Calculated properties

## germanium(IV) sulfate (Ge(SO4)2) (#15)
HSE06 results
calculated energy band gap: 6.1 eV

## BeSm2O4 (#33)
GGA-PBEsol results
remark: 4f levels left out
calculated energy band gap: 3.7 eV

## La2N4F2 (#12)
r2SCANh results
calculated energy band gap: 3.0 eV

## Mo4ZrZn2N8 (#10)
HSE06 results
calculated energy band gap: 0.0 eV

## Fe2Ca3O7 (#4)
HSE06 results
calculated energy band gap: 0.3 eV

## Pb2Te3 (#15)
HSE06 results
calculated energy band gap: 0.8 eV

## LiTaO3 (Pnna)
HSE06 results
calculated energy band gap: 4.7 eV
experiment: LiTaO3 (R3c): band gap = 4.8 eV (powder, UV-vis diffuse reflectance)

## YGa(BO3)2 (R-3)
DD-r2SCANH with spin-orbit coupling results
calculated energy band gap: 8.7 eV

## Na16In4GeTe12 (I23)
r²SCAN results
calculated energy band gap: 1.6 eV

## FeMg4S5 (#166)
HSE06 results
calculated energy band gap: 3.0 eV

## AlCo4Fe5 (#38)
r²SCAN results
calculated energy band gap: 0.0 eV

## ordered In0.25Ga0.75As (#121)
HSE06 results
calculated energy band gap: 1.1 eV
experiment: In0.25Ga0.75As (alloy, F-43m): band gap = 1.18 eV (film, strained on GaAs, optical measurement)

## GaSiAsSe (#160)
r2SCAN+rVV10 results
calculated energy band gap: 1.0 eV

## InBa3P3 (#64)
HSE06 results
calculated energy band gap: 1.3 eV

## CdMn4S5 (I4/m)
HSE06 results
calculated energy band gap: 2.5 eV

## scandium oxysulfide (Sc2O2S) (#194)
DD-r2SCANH results
calculated energy band gap: 3.6 eV

## Zn2BaTlKSi2Te8 (#16)
HSE06 results
calculated energy band gap: 1.8 eV

## In2AgLa3Se8 (#122)
HSE06 results
calculated energy band gap: 2.7 eV

## cubic boron arsenide (#216)
QSGW results
calculated energy band gap: 2.2 eV
experiment: band gap = 1.82 eV (zincblende)

## RbAsCl6 (#216)
DD-RSH-CAM with spin-orbit coupling results
calculated energy band gap: 3.8 eV

## AlInSe3 (#36)
rev-vdW-DF2 results
calculated energy band gap: 0.9 eV

## TiZn2GeN4 (#82)
HSE06 results
calculated energy band gap: 4.0 eV

## SnIn3MgP5 (#20)
r2SCAN+rVV10 results
calculated energy band gap: 1.3 eV

## alpha-manganese sulfide (#225)
HSE06 results
calculated energy band gap: 2.8 eV